* TaNbRu4Rh2 (P4/mmm): LAK (remark: doubtful: it includes the strain energy of another functional's geometry) ΔH_f -0.29 eV atom⁻¹
* Zr2HfN3 (Immm): GGA-PBEsol ΔH_f -1.92 eV atom⁻¹
* ZnTl2SiP4 (I-42m): WC cell volume per atom 22.9 Å^3/atom
* Cu3Au-type Pt3Cd, +1.6% biaxial strain in the (001) plane: HSE06 hybrid DFT (remark: without LO-TO splitting) ω_max(Γ) 191 1/cm
* KSrCO3F (P-6m2), -1% biaxial strain in the (0001) plane: DFT-LDA cell volume per atom 14.6 Å^3/atom [measured: unstrained KSrCO3F (P-6m2): volume 16.07 Å³/atom (293 K, diffraction)]
* RhCu2Al2 (Cm), on the lattice of AgCu2Al2: DFT-LDA mean density of states in a window of roughly ±0.2 eV centred on E_F 0.358 states/eV per atom
* NbZnPt2 (P4/mmm): r²SCAN+SOC calculated band gap E_g 0.00 eV
* HgIn4P4Se (R3m): HSE06 hybrid DFT cell volume per atom 26.3 Å^3/atom
* Ca3Fe2PbO9 (P-3m1): HSE06 hybrid DFT cell volume per atom 12.6 Å^3/atom
* LiLa2AuO2Te2 (P-4m2), -0.75% biaxial strain in the (001) plane: r²SCAN+D3(BJ) lowest optical-branch frequency at the BZ center (negative for an imaginary mode) 35.51 1/cm, average ε_∞ 7.674, long-wavelength refractive index n_∞ averaged over polarisation directions 2.770
* PbGeSi2O8 (Immm): DFT-LDA cell volume per atom 9.5 Å^3/atom
* Ga4Sn2TeS (I-4): HSE06 hybrid DFT calculated band gap E_g 0.53 eV
* A15 V3Ge: PET-OMat-S (machine-learned potential) cell volume per atom 13.5 Å^3/atom [measured: volume 13.61 Å³/atom (diffraction)]
* MgSe (R3m), -1.6% uniaxial strain along [1-100]: GGA-PBEsol lowest optical-branch frequency at the BZ center (negative for an imaginary mode) 45.65 1/cm, κ_l,avg (300 K) 13.02 W/(m K), basal-plane (⊥ c) lattice thermal conductivity at room temperature 13.43 W/(m K), lattice thermal conductivity in the c direction at room temperature 12.20 W/(m K), average lattice thermal conductivity of the isotopically pure crystal at room temperature 13.83 W/(m K)
* VP (I41md): PBEsol+DMFT highest long-lived on-site d-electron moment in the paramagnetic (PM) phase 0.030 Bohr magnetons, maximum equal-time d-shell moment 1.825 Bohr magnetons, mass enhancement m*/m 1.194
* K2PdCl4 (P4/mmm): AM05 cell volume per atom 28.7 Å^3/atom [measured: volume 28.77 Å³/atom (diffraction)]